{"compound": "ordered SnGe1.5Si0.5N4", "space_group": "R3m", "method": "DFT-PBEsol", "remark": "doubtful: two programs disagree under PBEsol", "formation energy [eV per atom]": -0.09}
{"compound": "Bi2O7Te2", "space_group": "C2/m", "system": "uniaxial strain ε = -2% along [100]", "method": "DFT-HSE06", "calculated smallest direct gap [eV]": 4.088}
{"compound": "ordered Hg0.75Zn0.25Te", "space_group": "Amm2", "system": "pressurized to 2 GPa", "method": "DFT-r2SCAN", "longest distance from Hg to its first shell of neighbours [Å]": 2.806, "change in volume [%]": -4.360}
{"compound": "Hf3Si2", "space_group": "P4/mbm", "method": "DFT-r2SCAN", "lattice constant a [Å]": 6.999, "lattice constant c [Å]": 3.661, "density [g/cm³]": 10.96, "mean distance to the nearest neighbour [Å]": 2.621, "shortest distance from Si to its first shell of neighbours [Å]": 2.448, "longest distance from Si to its first shell of neighbours [Å]": 2.791, "observed": "a = 6.988, c = 3.675 Å (X-ray diffraction), density = 10.92 g/cm³ (U3Si2 type)"}
{"compound": "CdPb2S3", "space_group": "Immm", "system": "+1.6% biaxial strain in the (001) plane, other dimensions held", "method": "WC", "energy relative to the unstrained cell [meV/atom]": 5.746, "mean in-plane stress, positive in tension [GPa]": 2.287}
{"compound": "ordered MgS0.8Te0.2", "space_group": "I-4m2", "system": "ε_biax = +2.25% in the (001) plane", "method": "HISS", "remark": "without LO-TO splitting", "highest zone-center phonon [cm⁻¹]": 383}
{"compound": "RuNi3Si8", "space_group": "Pm-3m", "system": "+0.8% biaxial strain in the (001) plane", "method": "DFT-r2SCAN", "volume [Å³ per atom]": 13.5}
{"compound": "C4HfTi4", "space_group": "I4/m", "method": "DFT-HSE06", "density of states within about 0.2 eV of the Fermi level [states/eV per atom]": 0.207}
{"compound": "AgLaOSe", "space_group": "P4/nmm", "method": "MACE-MPA-0 (machine-learned potential)", "shear modulus (Hill average) [GPa]": 31.50, "Young's modulus (Hill average) [GPa]": 81.93, "elastic constant C11 [GPa]": 134.5, "elastic constant C12 [GPa]": 49.77, "elastic constant C13 [GPa]": 46.91, "elastic constant C33 [GPa]": 80.28}
{"compound": "hcp gold", "space_group": "P63/mmc", "method": "PET-OMat-S (machine-learned potential)", "volume [Å³ per atom]": 18.0, "observed": "volume = 17.77 Å³/atom (diffraction)"}
{"compound": "ordered Zr0.5Ti0.5CoCuIn", "space_group": "P-4m2", "system": "ε_biax = -0.8% in the (110) plane", "method": "r2SCAN+SOC", "volume [Å³ per atom]": 14.9}
{"compound": "scandium(III) sulfide", "space_group": "R-3c", "method": "DFT-r2SCAN", "volume [Å³ per atom]": 21.2}
{"compound": "HfIrYZn", "space_group": "F-43m", "method": "MACE-MPA-0 (machine-learned potential)", "bulk modulus [GPa]": 118}
{"compound": "Ti3V3C2N4", "space_group": "P3m1", "method": "N12", "formation energy [eV per atom]": -1.09}
{"compound": "BeHg2MgTe4", "space_group": "I-4", "method": "MACE-MPA-0 (machine-learned potential)", "volume [Å³ per atom]": 32.4}
{"compound": "lithium hexafluorobismuthate", "space_group": "P312", "method": "PET-MAD-S 1.6 (machine-learned potential)", "formation energy [eV per atom]": -2.36}
{"compound": "MnFe2Si", "space_group": "Fm-3m", "system": "+1.2% shear strain between [110] and [001]", "method": "DFT-r2SCAN", "density of states within about 0.2 eV of the Fermi level [states/eV per atom]": 0.912, "mean Fermi velocity [10⁵ m/s]": 1.551, "spin polarisation near the Fermi level [%]": 99.39, "largest spin moment on one atom [μB]": 2.840, "energy relative to the unstrained cell [meV/atom]": 0.940, "shear stress [GPa]": 2.350}
{"compound": "Ba2CdO6W", "space_group": "I4/m", "method": "DFT-PBEsol", "electron effective mass [electron masses]": 1.92}
{"compound": "Co4Ge3La2Zn", "space_group": "P-4m2", "method": "AM05", "density of states within about 0.2 eV of the Fermi level [states/eV per atom]": 0.986}
{"compound": "AuInNiPd", "space_group": "Pmmm", "system": "ε_biax = -2% in the (001) plane", "method": "SevenNet-0 (machine-learned potential)", "remark": "doubtful: it relaxed to a cell whose proportions differ from the given one's by over 8%", "energy relative to the unstrained cell [meV/atom]": 6.271, "mean in-plane stress, positive in tension [GPa]": -3.338}
{"compound": "Au2BaSnSr", "space_group": "C2", "method": "r2SCAN+D3(BJ)", "remark": "doubtful: it includes the strain energy of another functional's geometry", "energy of mixing from Ba2Au2Sn and Sr2Au2Sn in the Immm structure [meV/atom]": 11.09}
{"compound": "Ag2AlCa3", "space_group": "P4/mmm", "method": "DFT-HSE06", "calculated band gap [eV]": 0.00}
{"compound": "CaCu4Ni", "space_group": "P-6m2", "method": "optPBE-vdW", "formation energy [eV per atom]": -0.17}
{"compound": "Hf3Nb5Ru4", "space_group": "I4/mmm", "system": "uniaxial [001] strain of +2%, laterally clamped", "method": "DFT-r2SCAN", "density of states within about 0.4 eV of the Fermi level [states/eV per atom]": 0.706, "energy relative to the unstrained cell [meV/atom]": 4.282, "uniaxial stress, positive in tension [GPa]": 4.165}
{"compound": "W2Mo2Ru3Pt", "space_group": "Cmm2", "method": "OFR2", "density of states within about 0.2 eV of the Fermi level [states/eV per atom]": 0.925}
{"compound": "F6NaRb2Zn", "space_group": "Fm-3m", "system": "using the K2NaZnF6 cell parameters", "method": "DFT-PBEsol", "remark": "without LO-TO splitting", "highest zone-center phonon [cm⁻¹]": 468}
{"compound": "S6Si2Ti", "space_group": "P-31m", "method": "HISS", "lowest optical phonon at the zone centre (negative if imaginary) [cm⁻¹]": 142.0}
{"compound": "zinc-blende copper(I) bromide", "method": "AM05", "volume [Å³ per atom]": 22.0, "observed": "volume = 23.09 Å³/atom (diffraction)"}
{"compound": "Ir2LaZn2", "space_group": "I4/mmm", "method": "MACE-MPA-0 (machine-learned potential)", "lowest optical phonon at the zone centre (negative if imaginary) [cm⁻¹]": 28.30}
{"compound": "YAu2Si2", "space_group": "I4/mmm", "method": "DFT-r2SCAN", "remark": "without LO-TO splitting", "highest zone-center phonon [cm⁻¹]": 485}
{"compound": "Ga2SiTe", "space_group": "I-42d", "system": "-1% uniaxial strain along [001]", "method": "TPSSh", "calculated band gap [eV]": 1.37}
{"compound": "Ba4CuFeO6", "space_group": "C2/m", "method": "PET-OMat-S (machine-learned potential)", "lowest optical phonon at the zone centre (negative if imaginary) [cm⁻¹]": -70.57}